Calculated properties

BiSbSeTe2 (R3m)
functional: PBE+D3(BJ)
cell volume per atom: 30 Å³ per atom

calcium chloride (CaCl2) (R-3m)
functional: rev-vdW-DF2
cell volume per atom: 27 Å³ per atom
experiment: CaCl2 (Pnnm): volume = 28.09 Å³/atom (diffraction)

alpha-quartz SiO2 (P3_121)
functional: r²SCAN
cell volume per atom: 13 Å³ per atom
experiment: volume = 12.54 Å³/atom (diffraction)

TiOCl (Pmmn)
functional: PBE+D3(BJ)
cell volume per atom: 16 Å³ per atom
experiment: volume = 17.14 Å³/atom (diffraction)

ordered Sn0.5Ge0.5 (F-43m)
functional: LDA
cell volume per atom: 27 Å³ per atom

Cd3Ga2GeO8 (Cm)
functional: GGA-PBE
cell volume per atom: 13 Å³ per atom

beta-NaS
functional: r²SCAN
cell volume per atom: 22 Å³ per atom
experiment: NaS (R-3m): volume = 26.23 Å³/atom (diffraction)

3R-TaS2 (R3m)
functional: PBE+D3(BJ)
cell volume per atom: 19 Å³ per atom
experiment: TaS2 (Fmm2): volume = 35.06 Å³/atom (diffraction)

ordered VAl0.5Ga0.5O3 (R3)
functional: GGA-PBEsol
cell volume per atom: 10 Å³ per atom

tantalum tungsten niobium carbide (TaW2NbC3) (Cm)
functional: r²SCAN
cell volume per atom: 12 Å³ per atom

ordered GaP0.5As0.5 (P3m1)
functional: PET-OMAD-S (machine-learned potential)
cell volume per atom: 21 Å³ per atom

tungsten molybdenum carbide (WMo2C3) (Cm)
functional: PET-OMat-S (machine-learned potential)
cell volume per atom: 10 Å³ per atom

ordered HgTe0.75Se0.25 (P-43m)
functional: PET-OMat-S+D3(BJ) (machine-learned potential)
cell volume per atom: 34 Å³ per atom

scandium gallium nitride (Sc5GaN6) (C2/m)
functional: GGA-PBEsol
cell volume per atom: 11 Å³ per atom

ordered Hf0.5Ti0.5VO4 (C222)
functional: GGA-PBEsol
cell volume per atom: 12 Å³ per atom

ordered Hf0.5Ti0.5O2 (Pmmm)
functional: SevenNet-0 (machine-learned potential)
cell volume per atom: 12 Å³ per atom